monoclinic ordered YCuTe$_{0.5}$S$_{1.5}$ (Cm, no. 8) | PBEsol | enthalpy of formation: -1.24 eV atom⁻¹
Pd7Fe (Fm-3m) | TM | net magnetization: 0.75 μB/atom
trigonal Ca$_3$Ga$_3$Ge$_2$SbO$_{14}$ (P321, no. 150) | MACE-MPA-0 (machine-learned potential) | elastic tensor component C$_{44}$: 24.93 GPa | Poisson's ratio from the Hill-averaged bulk and shear moduli: 0.352 | speed of sound (longitudinal, polycrystalline): 5.479 km s⁻¹ | transverse acoustic velocity v$_T$ in polycrystalline form: 2.620 km s⁻¹ | Debye temperature (elastic): 371.6 K
Mn4Fe2AlPb (I4/mmm) | PBEsol+DMFT | maximum long-time d-shell magnetic moment in the paramagnetic phase: 2.531 μB | largest instantaneous d-shell magnetic moment: 2.984 μB
RbK2ReO4 (I-4), -1.6% biaxial strain in the (001) plane | SevenNet-0 (machine-learned potential) | lowest zone-center optical phonon frequency (negative if imaginary): 53.40 cm-1
rhombohedral LaNiZnAl (R3m, no. 160) | PBEsol | electron-phonon resistivity at 300 K: 61.2 micro-ohm cm
Co4P4SeS3 (R3) | r2SCAN | ε(0): 21.3
orthorhombic Mg$_5$ScPd$_3$Zn$_3$ (Imm2, no. 44) | r2SCAN | crystal density: 5.640 g/cc | average nearest-neighbor distance ⟨d$_{NN}$⟩: 2.758 Å | cell length a: 4.571 Å | lattice parameter b: 13.66 Å | c: 6.431 Å | mean bond length at the Sc site for 8-fold coordination: 2.792 Å
tetragonal SrHN (I4mm, no. 107) | WC | lowest zone-center optical phonon frequency (negative if imaginary): 220.3 cm-1
L12 Ni$_3$Co (Pm$\bar{3}$m, no. 221) | HSE06 | D(E) averaged from about 0.4 eV below to about 0.4 eV above E$_F$: 0.376 states/eV per atom | spin polarization around the Fermi energy: -41.49 % | maximum site-projected spin moment: 2.151 μB [observed: Ni3Co (Fm-3m): ordered moment = 1.9 μB (for Co, neutron diffraction)]
TaSe2 (P63/mmc) | PET-OMAD-S (machine-learned potential) | V/N: 24.4 Å³/atom [observed: volume = 21.58 Å³/atom (diffraction)]
orthorhombic LaSbS$_2$F$_2$ (Pmn2$_1$, no. 31), +1.5% biaxial strain parallel to (001) | r2SCAN | cell length a: 4.025 Å | lattice parameter b: 7.066 Å | c: 8.502 Å | crystal density: 4.982 g/cc | average nearest-neighbor distance ⟨d$_{NN}$⟩: 2.435 Å | maximum first-shell bond length around lanthanum: 2.383 Å
V2NiPt2Pd (Pmm2) | PBEsol | D(E) averaged from about 0.4 eV below to about 0.4 eV above E$_F$: 0.786 states/eV per atom | Voigt–Reuss–Hill shear modulus: 110.1 GPa | E$_{VRH}$: 288.6 GPa | highest zone-center phonon frequency of the computed cell: 269.4 cm-1 | mixing enthalpy with respect to Pmm2 V$_2$Pt$_3$Pd and Pmm2 V$_2$Ni$_3$Pd: -15.54 meV atom⁻¹ | Poisson's ratio from the Hill-averaged bulk and shear moduli: 0.310
tetragonal Rb$_2$CdF$_2$Cl$_2$ (I4/mmm, no. 139), at 6 GPa | PET-MAD-S 1.6+D3(BJ) (machine-learned potential) | lowest zone-center optical phonon frequency (negative if imaginary): 63.61 cm-1
orthorhombic RbAs (Cmcm, no. 63), with the lattice vectors of CsAs | r2SCAN (remark: doubtful) | average electron speed at the Fermi level: 4.195 10⁵ m/s
tetragonal BeZnS$_2$ (P$\bar{4}$m2, no. 115), uniaxial strain ε = +1.5% along [001] | PBEsol | V/N: 16.6 Å³/atom
Mg5AsP7 (Cm) | PBEsol | theoretical energy gap: 0.30 eV
orthorhombic ordered Hg$_{0.25}$Mg$_{0.75}$Te$_{0.5}$Se$_{0.5}$ (Amm2, no. 38) | LDA | V/N: 29.0 Å³/atom
tetragonal LiIn$_2$SbTe$_2$ (I$\bar{4}$m2, no. 119) | HSE06 | cell length a: 4.560 Å | c: 19.48 Å | crystal density: 5.030 g/cc | average nearest-neighbor distance ⟨d$_{NN}$⟩: 2.785 Å | minimum distance from Li to its nearest neighbors: 2.756 Å | maximum first-shell bond length around lithium: 2.756 Å
CdZn3Sn2O8 (R-3m) | PET-OMAD-S (machine-learned potential) | Voigt–Reuss–Hill shear modulus: 42.48 GPa | E$_{VRH}$: 116.6 GPa | elastic tensor component C$_{11}$: 224.4 GPa | elastic tensor component C$_{12}$: 117.2 GPa | elastic tensor component C$_{13}$: 113.5 GPa | elastic tensor component C$_{33}$: 231.3 GPa
orthorhombic ordered BaMgSe$_{0.5}$S$_{1.5}$ (Pmm2, no. 25), uniaxial strain ε = -1% along [001] | r2SCAN | theoretical lowest direct bandgap: 2.631 eV
monoclinic Hg$_3$In$_3$As$_2$PSe$_3$ (Cm, no. 8) | r2SCAN | highest zone-center phonon frequency of the computed cell: 314.0 cm-1 | mixing enthalpy with respect to R3m HgInAsSe and R3m HgInPSe: 0.264 meV atom⁻¹
cubic Li$_2$PtH$_6$ (Fm$\bar{3}$m, no. 225), +2.4% biaxial strain parallel to (001) | PBEsol | ε(0): 11.9
trigonal Ni$_2$AgCuIn$_2$ (P3m1, no. 156) | PBEsol | lowest zone-center optical phonon frequency (negative if imaginary): 77.91 cm-1